MACE-MPA-0 (machine-learned potential) gives MoPt (Pmma) a mean atomic volume of 15.2 Å³/atom.
r2SCAN meta-GGA gives Ti2CrN3 (P-3m1) (remark: doubtful: it includes the strain energy of another functional's geometry) a heat of formation of -1.55 eV/atom.
DFT (PBEsol) predicts that Ir3O8Rh (#65) has a mean atomic volume of 10.5 Å³/atom.
DFT (PBEsol) predicts that AlAs2In3P2 (#6) has a mean atomic volume of 25.4 Å³/atom.
PBE+D3(BJ) gives bayerite AlH3O3 (-3% biaxial strain in the (100) plane) a theoretical Eg (direct) of 5.860 eV.
PET-OMat-S (machine-learned potential) predicts that Sr2BN2Br (R-3m) has a mean atomic volume of 22.2 Å³/atom.
In the lab, CdTe (F-43m) shows a volume of 34.01 Å³/atom (diffraction). RPBE gives CdTe (#194) a mean atomic volume of 30.3 Å³/atom.
Experiment gives PbSe (Fm-3m) a volume of 28.71 Å³/atom (diffraction). DFT (PBE) gives B1 PbSe a mean atomic volume of 30.1 Å³/atom.
DFT (PBE) gives CeTi2Ge2Sb (P4mm) a mean atomic volume of 21.7 Å³/atom.
GFN1-xTB (tight binding) gives ordered Sn0.25Si0.75 (#115) a mean atomic volume of 24.1 Å³/atom.
DFT (PBE) gives Al3P2As (P3m1) (remark: doubtful: it includes the strain energy of another functional's geometry) a heat of formation of -0.58 eV/atom.
DFT (PBEsol) predicts that AlGa2InO6 (#164) has a theoretical Eg (direct) of 2.211 eV.
vdW-DF-cx gives CNZr2 (#12) an electronic density of states near the Fermi level (within about 0.2 eV) of 0.263 states/eV per atom.
DFT (PBEsol) predicts that AgGeN4Sc2 (#187) (+0.75% shear strain between [0001] and [11-20]) has a theoretical electronic band gap of 0.00 eV.
DFT (PBE) gives Bi2Sn3 (#224) (on the lattice of Cd3Bi2) (remark: doubtful: the k-mesh, or the interpolation on it, may be too coarse) an electronic density of states near the Fermi level (within about 0.2 eV) of 0.346 states/eV per atom.
DFT (PBE) gives FeNi5 (#164) (at 4 GPa) a lattice parameter a of 2.479 Å, a cell length c of 12.18 Å, a mass density of 8.950 g/cm^3, an average distance from each atom to its closest neighbor of 2.474 Å, a shortest Fe–neighbor distance in the first coordination shell of 2.479 Å and a longest Fe bond length in the first coordination shell of 2.491 Å.
When SiO2 (P6222) is measured, the volume is 13.23 Å³/atom (diffraction). MACE-MPA-0+D3(BJ) (machine-learned potential) gives SiO2 (P6222) a mean atomic volume of 13.8 Å³/atom.
In the lab, O2Ti (anatase, I41/amd) shows a band gap of 3.2 eV (bulk value). r2SCAN+D3(BJ)-ATM predicts that O2Ti (#227) has a theoretical electronic band gap of 3.80 eV.
PET-OMat-S (machine-learned potential) gives ordered NiGe0.5Si0.5 (#4) a lowest optical phonon frequency at Γ (imaginary shown as negative) of 87.53 cm⁻¹.
HSEsol predicts that ordered ZnSe0.25Te0.75 (#156) has a theoretical Eg (direct) of 1.398 eV.
WC predicts that an atomically thin sheet of HfPtS2Se2 has a theoretical electronic band gap of 0.58 eV.
B3LYP predicts that Pb5HgS3Te3 (P3m1) has a theoretical Eg (direct) of 1.522 eV.
DFT (PBEsol) predicts that CoHfSi (#216) (-1.5% biaxial strain in the (110) plane) has a magnetic moment of 0.23 μ_B/atom.
DFT (PBE) predicts that NbSe4W (#164) has an electronic density of states near the Fermi level (within about 0.4 eV) of 0.378 states/eV per atom.